RPBE gives a (103)-oriented BaCu2In5 surface in Immm, no. 71 (remark: relaxed again to a volume 8% larger than its try's) a RPBE adsorption energy of O of 0.02 eV, a RPBE-calculated adsorption energy E_ads for CO of -0.71 eV and a RPBE ΔΔE_ads (O − CO) of 0.73 eV. r2SCAN meta-GGA predicts that Y2Co2In in P4/mbm, no. 127 has a calculated energy gap of 0.0 eV. an estimate of Ce³⁺'s light (r²SCAN+U ΔSCF and a learned potential's force constants, scaled to measurement) predicts that NaBa4Al2B8O18Cl3 in P42nm has an est. Ce(III) 5d-to-4f transition energy in emission of 3.78 eV. HSE06 hybrid DFT predicts that Sn3SiO5 in P21, no. 4 has a total magnetic moment per atom of 0.0 μ_B/atom. r2SCAN meta-GGA gives a (121)-oriented Nb5Ni4P4 surface in I4/m, no. 87 (nonmagnetic calculation) a surface energy γ of 2.3 J/m^2. r2SCAN meta-GGA predicts that GaAlSe3 in Cc has a bulk modulus K of 35 GPa. r²SCAN+rVV10 gives AgFeMo2O8 in C2/c, no. 15 a mean atomic volume of 14 Å³ per atom. r2SCAN meta-GGA gives Ca2ZrO3 in Immm, no. 71 a bulk modulus K of 151 GPa.